First-principles data

hybrid DFT (HSE06) gives a two-dimensional crystal of MgZnCl$_{4}$ (P2/m) (1L) a calculated smallest direct gap of 6.225 eV.
PBE+D3(BJ) gives Li$_{2}$SnN$_{2}$(10$\bar{1}$1) surface (P$\bar{3}$m1) (5.0 Å slab) a calculated smallest direct gap of 1.251 eV.
HSE06@PBE predicts that Al$_{3}$As$_{2}$Sb(11$\bar{2}$0) surface (P3m1) (8.3 Å slab) has a calculated smallest direct gap of 1.776 eV.
DFT-PBE predicts that CsNa$_{2}$BO$_{3}$(100) surface (Pmmn) (11.7 Å slab) has a calculated smallest direct gap of 2.292 eV.
vdW-DF-C09 gives a two-dimensional crystal of HfPt$_{2}$SSe$_{5}$ (Cm) (N = 2 layers) (remark: doubtful: the cells may differ in a second way, such as a distortion that only some of them made, so their differences needn't come from the stated change) a calculated smallest direct gap of 0.849 eV.
HSE06@PBE predicts that YAl$_{2}$N$_{3}$(110) surface (Cmc2$_{1}$) (10.0 Å slab) has a calculated smallest direct gap of 3.074 eV.
DFT (LDA) gives hafnium oxysulfide (P2$_{1}$3) a calculated smallest direct gap of 3.361 eV.
PBE+D3(BJ) gives Al$_{3}$BP$_{4}$(010) surface (Cm) (9.3 Å slab) a calculated smallest direct gap of 1.593 eV.
PBE+D3(BJ) gives WMoSe$_{4}$ (Pmma) a calculated smallest direct gap of 1.055 eV. Experimentally, WMoSe4 (alloy, P63/mmc) has a smallest direct gap of 1.56 eV (optical absorption at room temperature).
PBE+D3(BJ) predicts that Sn2SeS3 (P-3m1) has a calculated smallest direct gap of 1.233 eV.
hybrid DFT (HSE06) gives a two-dimensional crystal of GeSb$_{2}$S$_{2}$Te$_{2}$ (R3m) (1L) a calculated smallest direct gap of 1.392 eV.
DFT (LDA) gives In4Ga2Se5S (Cm) a calculated smallest direct gap of 0.239 eV.